Calculated properties

formula	space group	system	theory	remark	result	experiment
PtPd3	P-6m2	(11-20) surface, 8.2 Å film	HSEsol	-	computed band gap 0.00 eV	-
PbFe$_2$SnO$_6$	Pmn2$_1$, no. 31	(110) facet, 8.9 Å film	PBEsol	not the ground state	work function 4.58 eV	-
YRu2GeSi	I4mm	-	r2SCAN+rVV10	-	density of states within about 0.2 eV of the Fermi level 0.473 states/eV per atom	-
Ni2SnSb	P-6m2	(11-20) surface, 9.8 Å film	HSE06	doubtful: it includes the strain energy of another functional's geometry	surface energy 1.28 J/m²	-
chalcopyrite silver aluminium selenide	-	-	DD-r2SCANH	-	computed widest gap near the Fermi level 2.594 eV; computed gap between filled and empty levels 2.594 eV	band gap = 2.55 eV
La$_2$CuZn$_4$Ga$_3$	P$\bar{4}$m2, no. 115	neutral vacant Ga site ($\mathrm{Va_{Ga}}$) (4-fold site), 30-atom cell	r2SCAN	-	density of states within about 0.4 eV of the Fermi level 0.478 states/eV per atom	-
Ba$_2$Ag$_3$ZnAl$_4$	P$\bar{4}$m2, no. 115	-	rev-vdW-DF2	-	density of states within about 0.4 eV of the Fermi level 0.617 states/eV per atom	-
Ti$_3$Mo$_3$Al$_2$	R32, no. 155	-	PBEsol	without LO-TO splitting	top optical phonon 337 cm⁻¹	-